Task: estimate the r²SCAN+SOC result for tetragonal NbPd₆Sn (P4/mmm).
Answer: E_f -0.45 eV per atom

Q: What does HSE06 give for tetragonal Ti₅AgAl₄ (P4/mmm) (remark: doubtful: it includes the strain energy of another functional's geometry)?
A: The E_f is -0.34 eV per atom.

Q: What does HSE06 give for trigonal VW₃CN₃ (P3m1)?
A: The E_f is -0.34 eV per atom.

Q: What does r2SCAN give for monoclinic Al₂B₂NAs₃ (Cm)?
A: The E_f is -0.18 eV per atom.

Q: What does HSE06 give for Ca2PtPd (Fm-3m)?
A: The E_f is -0.85 eV per atom.

Q: What does MACE-MPA-0 (machine-learned potential) give for Mo3Ag (Pm-3n)?
A: The E_f is 0.37 eV per atom.

Task: estimate the PET-OMat-S (machine-learned potential) result for orthorhombic TiNb₆Ga (Amm2).
Answer: E_f -0.08 eV per atom

Measurements on HfSiO4 (I41/amd) find a formation enthalpy of -3.542 eV/atom (powder, 298 K, drop solution calorimetry).
Q: What does MS1 give for HfSiO4 (I41/amd)?
A: The E_f is -3.30 eV per atom.